DFT (PBEsol) gives MoTa (space group Cmmm) an average volume per atom of 16 A^3/atom.
MACE-MPA-0 (machine-learned potential) gives O2Si (space group P3_121) (external pressure of 9 GPa) an average volume per atom of 11 A^3/atom. Experimentally, O2Si (P3221) at ambient pressure has a volume of 12.56 Å³/atom (298 K, diffraction).
DFT (PBEsol) predicts that ZnGeN2 (space group R3m) (+0.8% biaxial strain in the (0001) plane) has an average volume per atom of 12 A^3/atom. In the lab, unstrained ZnGeN2 (Pna21) shows a volume of 11.40 Å³/atom (diffraction).
DFT (PBEsol) gives AsMgNa (space group P4/nmm) ((001) biaxial strain, ε = -0.75%) an average volume per atom of 23 A^3/atom. In the lab, unstrained AsMgNa (P4/nmm) shows a volume of 23.18 Å³/atom (diffraction).
MACE-MPA-0 (machine-learned potential) predicts that Ge5Si3 (space group Pmm2) (uniaxial strain ∥ [100]: +1.5%) has an average volume per atom of 22 A^3/atom.
DFT (PBE) gives GaInPSb (space group Pmm2) (-1% biaxial strain in the (001) plane) an average volume per atom of 28 A^3/atom.
revPBE predicts that O4SiSn (space group F-43m) has an average volume per atom of 23 A^3/atom.
DFT (PBE) gives D022 Ga3Ta (external pressure of 3 GPa) an average volume per atom of 16 A^3/atom. Measurements on Ga3Ta (I4/mmm) at ambient pressure find a volume of 16.05 Å³/atom (diffraction).
optB88-vdW predicts that PbS5Sn4 (space group I4/mmm) has an average volume per atom of 26 A^3/atom.
DFT (PBEsol) predicts that As3In5N2 (space group C2) has an average volume per atom of 22 A^3/atom.
PET-OMat-S (machine-learned potential) gives Co2Fe4NiPt (space group Amm2) an average volume per atom of 12 A^3/atom.
DFT (PBEsol) predicts that CHfN3Zr3 (space group Amm2) (uniaxial strain ∥ [001]: -2.4%) has an average volume per atom of 12 A^3/atom.
DFT (PBEsol) predicts that AgCl (space group Pm-3m) has an average volume per atom of 19 A^3/atom. When AgCl (Fm-3m) is measured, the volume is 21.33 Å³/atom (diffraction).
MACE-MPA-0 (machine-learned potential) gives GaInSeTe (space group C2) an average volume per atom of 31 A^3/atom.
MEAM (force field) gives Co3MnNi (space group R3m) an average volume per atom of 11 A^3/atom.
DFT (PBE) gives AlAsInP (space group R3m) an average volume per atom of 25 A^3/atom.
PET-OMat-S (machine-learned potential) gives GeSi3O8 (space group P3) (-1% biaxial strain in the (10-10) plane) an average volume per atom of 16 A^3/atom.
DFT (PBEsol) predicts that As4In6NP (space group Pmm2) ((001) biaxial strain, ε = -2.4%) has an average volume per atom of 25 A^3/atom.
DFT (PBEsol) gives GeSi5 (space group P3m1) an average volume per atom of 20 A^3/atom.
DFT (PBE) predicts that O4SiTi (space group Cmmm) has an average volume per atom of 9 A^3/atom.
PET-OMAD-S (machine-learned potential) predicts that Cu2TaNbS6 (space group Pmc21) (+1.6% uniaxial strain along [010]) has an average volume per atom of 19 A^3/atom.
PET-OMat-S (machine-learned potential) gives MgZnSi2N4 (space group Pc) an average volume per atom of 11 A^3/atom.
MACE-MPA-0 (machine-learned potential) predicts that KLaHf2O6 (space group Fm-3m) has an average volume per atom of 14 A^3/atom.
MACE-MPA-0 (machine-learned potential) gives AuGaTe2 (space group P3m1) an average volume per atom of 32 A^3/atom.
DFT (PBE) gives MnS (space group P6_3/mmc) (uniaxial strain ∥ [11-20]: -2.4%) an average volume per atom of 16 A^3/atom. In the lab, unstrained MnS (F-43m) shows a volume of 21.95 Å³/atom (diffraction).
DFT (r2SCAN) gives Ag2O2Pb (space group C2/c) an average volume per atom of 18 A^3/atom. When it is measured, the volume is 17.30 Å³/atom (diffraction).
PET-MAD-S 1.6 (machine-learned potential) predicts that Al has an average volume per atom of 16 A^3/atom. Experimentally, it has a volume of 16.60 Å³/atom (diffraction).
PET-OMAD-S (machine-learned potential) gives Bi2Sb2P3Br3 (space group Cm) an average volume per atom of 29 A^3/atom.
DFT (PBE) predicts that MAX-phase CGaTi2 has an average volume per atom of 14 A^3/atom.
SCC-DFTB (tight binding) predicts that Si (space group C2/m) (external pressure of 10 GPa) (remark: doubtful) has an average volume per atom of 16 A^3/atom. In the lab, Si (Fd-3m) at ambient pressure shows a volume of 20.02 Å³/atom (diffraction).
DFT (PBEsol) predicts that Co6CuRhTa4 (space group Cm) (external pressure of 1.5 GPa) has an average volume per atom of 13 A^3/atom.
EAM (force field) gives Ti3W (space group P2/m) an average volume per atom of 17 A^3/atom.